r2SCAN run on rhombohedral SrIrZn2 intermetallic (space group R-3m) finished: magnetic moment = 0.00 μB per atom
PBE run on orthorhombic Re2P (rhenium phosphide) (space group Pnma) finished: density = 16.11 g/cm³, energy above competing phases = -68 meV/atom, cohesive energy = 6.69 eV/atom, states at Fermi level = 0.46 per eV per atom; vs observed: density 16.4 g/cm³ (X-ray)
r2SCAN run on orthorhombic zinc metagermanate (space group Pnma) finished: volume = 9.3 Å³ per atom
r2SCAN run on monoclinic Tb2Ir2CuBe intermetallic (space group C2/m) finished: density = 13.01 g/cm³, energy above competing phases = 48 meV/atom, states at Fermi level = 0.47 per eV per atom
PBE run on rhombohedral Li2La2Co15 intermetallic (space group R-3m) finished: density = 7.71 g/cm³, energy above competing phases = 22 meV/atom, cohesive energy = 4.59 eV/atom, states at Fermi level = 1.26 per eV per atom
r2SCAN+U run on perovskite calcium manganite (space group Pnma) finished: formation energy = -2.54 eV per atom; vs observed: formation enthalpy -1238 kJ/mol, or -2.566 eV/atom (powder)
r2SCAN+rVV10 run on rhombohedral LiLuTe2 (lithium lutetium telluride) (space group R-3m) finished: volume = 27.5 Å³ per atom
r2SCAN run on monoclinic lithium metaphosphate (space group C2/c) finished: density = 2.75 g/cm³, energy above competing phases = -64 meV/atom, cohesive energy = 5.15 eV/atom; vs observed: LiPO3 (monoclinic, P2/c): density 2.461 g/cm³
HSE06 run on orthorhombic CsBeF3 (cesium beryllium fluoride) (space group Pnma) finished: calculated least direct gap = 8.74 eV, density = 3.45 g/cm³, energy above competing phases = -11 meV/atom
r2SCAN+rVV10 run on triclinic Cs2P4S11 (space group P1) finished: magnetic moment = 0.00 μB per atom
r2SCAN+U+rVV10 run on orthorhombic TlFeBr3 (thallium iron bromide) (space group Imma) finished: largest atomic moment = 3.59 μB, magnetisation = 0.00 T, lead of parallel spins over the best other order = -60 meV per magnetic atom
PBE+U linear response, mean field run on rock-salt nickel oxide, transition: Néel finished: mean-field Néel temperature by linear response = 436 K
r2SCAN run on tetragonal BaMgSi (barium magnesium silicide) (space group I41md) finished: calculated band gap = 0.15 eV
PBE run on cubic LaAuTe (lanthanum gold telluride) (space group F-43m) finished: formation energy = -1.02 eV per atom
HSE06 run on monoclinic potassium hexachlorostannate finished: calculated least direct gap = 4.13 eV
r2SCAN run on hexagonal triiron boride (space group P6322) finished: largest atomic moment = 2.50 μB, magnetisation = 1.99 T, size of the spin polarisation at Fermi level = 48 %, lead of parallel spins over the best other order = 94.7 meV per magnetic atom; vs observed: Fe3B (phase not stated): saturation magnetisation 1.6 T (spontaneous magnetisation, approximate)